First-principles data

- NaMg₆AlGe₃O₁₄HF (No. 2): HSE06 hybrid DFT calculated least direct gap 4.84 eV
- Sn₂NaF₉ (No. 165): r2SCAN meta-GGA volume 14.5 Å³/atom
- AgLiF₄ (No. 15): r2SCAN+rVV10 volume 11.6 Å³/atom
- GeV₂MoO₁₀ (No. 4), element: Li: r2SCAN+U capacity on filling it with Li 61 mAh/g
- AsTeS₂ (No. 1): r2SCAN+rVV10 density 3.81 g/cm³, energy above competing phases 63 meV/atom, cohesive energy 2.97 eV/atom
- InAgTeSe (No. 24): r2SCAN+rVV10 volume 30.4 Å³/atom
- Ir8ZnGa5As (P4mm): r2SCAN meta-GGA volume 14.2 Å³/atom
- MnCrB₈ (No. 18): r2SCAN meta-GGA density 4.43 g/cm³, energy above competing phases 1 meV/atom, cohesive energy 5.85 eV/atom, states at Fermi level 0.08 per eV per atom
- magnesium selenide (MgSe) (No. 194): r2SCAN meta-GGA volume 24.6 Å³/atom
- CrB-type ScSi (Cmcm), (101) surface: r2SCAN meta-GGA work function 4.05 eV
- Cu₈MgSc₃(202̄1) surface (No. 156): r2SCAN meta-GGA surface energy 1.58 J/m2
- Sc₄Cs₅O₈(010) surface (No. 65): r2SCAN+rVV10 surface energy 0.05 J/m2
- Ga₄Ir₃Ru (No. 229): r2SCAN meta-GGA net magnetic moment 0.00 μB/atom
- Mg4TeSe3 (R-3m): r2SCAN meta-GGA density 4.38 g/cm³, energy above competing phases 52 meV/atom, cohesive energy 3.41 eV/atom
- Ga₅OsRu₂Co₄ (No. 123): r2SCAN meta-GGA net magnetic moment 0.00 μB/atom
- AlBe₂AgO₄ (No. 164): r2SCAN+rVV10 volume 8.8 Å³/atom
- vanadia (V₂O₅) (No. 11): r2SCAN+U+rVV10 formation energy -2.24 eV/atom; vs lab value: V2O5 (Pmmn): formation enthalpy = -1551 kJ/mol (powder, 298 K, standard enthalpy quoted from the CRC Handbook)
- Co₁₃Mn₆ (No. 148): r2SCAN meta-GGA shear modulus 113 GPa, Young's modulus 280 GPa
- B₂SO₆ (No. 14): r2SCAN+rVV10 bulk modulus 24 GPa
- V₄Ta₂CsSb₆ (No. 12): r2SCAN+rVV10 bulk modulus 43 GPa
- AlCuCa(103) surface (No. 74): r2SCAN meta-GGA work function 3.13 eV
- InTlCl₂(111) surface (No. 99): r2SCAN+rVV10 surface energy 0.34 J/m2
- rubidium silicate (Rb₂SiO₃) (No. 63): HSE06 hybrid DFT calculated least direct gap 5.27 eV
- K₃SiPo₃ (No. 15), hydrogen at an interstitial site (Hᵢ): the study of a defect (r2SCAN+rVV10, against HSE06's band edges) defect's formation energy in mid-gap, under the growth that favours it 1.66 eV, formation energy of interstitial H⁺ at the valence-band top 0.71 eV